DFT results

According to PET-OMat-S (machine-learned potential), TiPdSi2 [Pmc21] (+3% biaxial strain in the (001) plane) has a V/N of 15 Å³/atom. According to r²SCAN, C1 Si3 [P-4m2, no. 115] has a V/N of 15 Å³/atom. According to PBE, Ba2 O6 Sn1 Zr1 [P4/mmm, no. 123] has a V/N of 15 Å³/atom. At the PBE level, Hf1 O6 Ti2 [C222, no. 21] (at 2 GPa) shows a V/N of 21 Å³/atom. At the PBEsol level, Ag1 Cr1 Hf1 S4 [P2/m, no. 10] shows a V/N of 19 Å³/atom. At the RPBE level, Mg2 O6 Si1 Ti1 [R3, no. 146] shows a V/N of 10 Å³/atom. According to PET-OMat-S (machine-learned potential), Cd1 Ga2 Se4 [C2, no. 5] has a V/N of 27 Å³/atom. In the lab, Cd1 Ga2 Se4 (I-4) shows a volume of 25.28 Å³/atom (diffraction). At the SevenNet-l3i5 (machine-learned potential) level, N2 Ti1 W1 [P4/mmm, no. 123] shows a V/N of 10 Å³/atom.